Calculated properties

- NaAg2 (Fd-3m): MACE-MPA-0 (machine-learned potential) bulk modulus 40 GPa
- monoclinic Nb<sub>4</sub>Ta<sub>2</sub>C<sub>3</sub> (Cm, monoclinic): LDA density of states within about 0.2 eV of the Fermi level 0.340 states/eV per atom
- orthorhombic Ti<sub>2</sub>ZrBa<sub>3</sub>O<sub>9</sub> (Pmm2, orthorhombic), (001)-plane biaxial strain: +1.2%: LDA (remark: doubtful) hole mass (harmonic mean over directions) 1.248 m_e
- AlCaLiF<sub>6</sub> (LiCAF), biaxially strained by +1.5% in the (0001) plane, cell otherwise fixed: HSE06@PBE computed smallest direct gap 10.02 eV; vs lab value: unstrained AlCaLiF6 (P-31c): band gap 12.65 eV (single crystal, synchrotron VUV reflection and luminescence excitation spectra)
- rhombohedral SrAsFeReO<sub>6</sub> (R3, rhombohedral): MS2 net magnetic moment 0.2 μB/atom
- rhombohedral NbTaLi<sub>2</sub>O<sub>6</sub> (R3, rhombohedral): PBE lattice constant a 5.250 Å, lattice constant c 14.45 Å, density 5.541 g/cm³, mean distance to the nearest neighbour 1.960 Å, shortest distance from Li to its first shell of neighbours 2.139 Å, longest distance from Li to its first shell of neighbours 2.337 Å
- PTaC2 (R3m): PBEsol+D3(BJ)+SOC volume 11 Å³/atom
- CsCl-type CsBr (Pm-3m, cubic), (110)-plane biaxial strain: +1.2%: PBEsol energy relative to the unstrained cell 0.921 meV/atom, mean in-plane stress, positive in tension 0.339 GPa